Calculations on Cd1 Se2 Zn1 (P-4m2) with HSE06 yield a calculated least direct gap of 1.80 eV. In the lab, Cd1 Se2 Zn1 (alloy, F-43m) shows a band gap of 2.1 eV (experimental value quoted from Adachi's 2009 compilation).